| compound | symmetry | system | experimental value | theory | remark | cell volume per atom [Å³/atom] |
|---|---|---|---|---|---|---|
| TaSn3S4Te4 | Pm | - | - | rev-vdW-DF2 | - | 29.7 |
| face-centered tetragonal indium | - | - | volume 26.14 Å³/atom (diffraction) | WC | - | 25.8 |
| CrB-type niobium monoboride | - | -2% uniaxial strain along [100] | unstrained NbB (Cmcm): volume 11.39 Å³/atom (diffraction) | DFT (r2SCAN) | - | 11.3 |
| Cu5Fe | Cmmm | - | - | DFT (PBEsol) | doubtful: two programs disagree under PBEsol | 11.4 |
| Mn2RuAuSb2 | P-4m2 | +1% uniaxial strain along [110] | - | DFT (PBEsol) | - | 19.3 |
| MgCu4P2 | R-3m | -1% uniaxial strain along [11-20] | - | SevenNet-0 (machine-learned potential) | - | 13.8 |
| MgPd3Cu2 | P-3m1 | - | - | r²SCAN-L | - | 14.1 |
| rhenium hexafluoride | R-3 | at 2 GPa | - | HSE06+D3(BJ) | - | 13.2 |
| TiIr | P4/mmm | - | volume 15.21 Å³/atom (diffraction) | WC | - | 14.7 |
| Ti | Pm-3n | - | Ti (P63/mmc): volume 17.66 Å³/atom (diffraction) | DFT (PBEsol) | - | 16.7 |
| TiCo2Ge | Fm-3m | - | - | DFT (r2SCAN) | - | 12.2 |
| Ba3Mg2Cu2As4 | P-3m1 | - | - | DFT (PBEsol) | - | 25.1 |